crystal & symmetry & lab value & method & V/N [Å³ per atom] \\
\hline
lithium magnesium germanate & Pc & - & r²SCAN & 10.8 \\
TiMoAs & P-62m & - & r²SCAN & 15.5 \\
ScAl(OH)6 & Pc & - & r2SCAN+rVV10 & 8.4 \\
RbSnF3 & R3m & RbSnF3 (P21/c): volume = 20.64 Å³/atom (296 K, diffraction) & rev-vdW-DF2 & 21.0 \\
potassium trichloronickelate(II) & P63cm & volume = 23.80 Å³/atom (diffraction) & r2SCAN+U+rVV10 & 23.3 \\
LuY(BO3)2 & R-3 & - & GGA-PBE & 11.8 \\
BaMo(PO4)2 & C2/m & volume = 14.06 Å³/atom (diffraction) & r2SCAN+U & 14.2 \\
AgNiF3 & Pnma & - & r2SCAN+U & 12.2 \\
CaMgNiSn & F-43m & - & GGA-PBE & 19.8 \\
Y2FeNi6 & R-3m & - & r²SCAN & 14.1 \\
BiZnO2Cl & P21/m & - & HSE06+D3 & 17.4 \\
MnFe2GeO6 & R3 & - & r2SCAN+U & 10.2 \\
CsLi3Zn2Se4 & I-4m2 & - & r²SCAN & 23.2 \\
Mg2Mn3Si5N10 & Cm & - & r²SCAN & 10.7 \\
BaOs2O6 & I4122 & - & r²SCAN & 14.2 \\
Th2MgH6 & I4/mmm & - & r2SCAN+rVV10 & 12.0 \\
BaMg2F6 & P4/mmm & - & r²SCAN & 14.2 \\
Mn3O2F2 & C2 & - & r2SCAN+U & 12.7 \\
Sr2Bi2O5 & Pnma & - & r²SCAN & 19.0 \\
rocksalt manganous oxide & Fm-3m & volume = 10.99 Å³/atom (diffraction) & r²SCAN & 10.8 \\
LiBeBO3 & Cc & LiBeBO3 (P-1): volume = 8.54 Å³/atom (293 K, diffraction) & r²SCAN & 7.8 \\
Ba2SrZr2O7 & Cc & - & r²SCAN & 15.7 \\
LiCaP & P-62m & - & GGA-PBE & 19.4 \\
monopotassium phosphate & Fdd2 & volume = 11.85 Å³/atom (diffraction) & r2SCAN+rVV10 & 11.7 \\
TiCoB & Pnma & - & r²SCAN & 10.2 \\
BaRh3O6 & Cmcm & - & r2SCAN+rVV10 & 14.6 \\
L21 Ru2FeSn & - & volume = 14.91 Å³/atom (diffraction) & r²SCAN & 14.8 \\
LiYRh2 & Fm-3m & - & GGA-PBE & 16.6 \\
BiAuS2 & R-3m & - & r²SCAN & 28.6 \\
CsLi5S3 & Cmcm & - & r²SCAN & 18.4 \\
FeOCl-type titanium(III) oxide chloride & - & volume = 17.06 Å³/atom (diffraction) & GGA-PBE & 18.8 \\
Ca2Re2Si2B & I4/mmm & - & r²SCAN & 18.4 \\